Simulation summary

According to DFT-LDA, CaSi4O4 (space group I41/amd) has a calculated E_g of 0.98 eV.
At the r²SCAN level, TiWIrCu (space group Pm) (on the lattice of TiWNiCu) shows a calculated E_g of 0.00 eV.
According to HSE, rhombohedral AgBiSe2 (space group R-3m) has a calculated E_g of 0.76 eV. In experiments on AgBiSe2 (P-3m1), the band gap is 0.6 eV (at an unstated temperature).
At the HSE level, Cu7Sn3 (space group C2/m) (+3% uniaxial strain along [001], other dimensions held) shows a calculated E_g of 0.00 eV.